When MgHgZn2Se4 (R3m) (on the lattice of MgHgZn2S4) is calculated with PBEsol, the calculated Eg (direct) is 0.648 eV. We ran PBEsol on In2LaCsI6 (R3) ((0001) in-plane biaxial strain of +0.8%) and found that its calculated Eg (direct) is 2.042 eV. When MoWS3Se (P3m1) (+1.2% [0001] uniaxial strain) is calculated with HSE06+D3(BJ), the calculated Eg (direct) is 1.461 eV. We ran TASK on MgZnO2 (P4/mmm) (at 10 GPa) and found that its calculated Eg (direct) is 5.194 eV. Experiment gives MgZnO2 (alloy, P63mc) a band gap of 4.5 eV (film).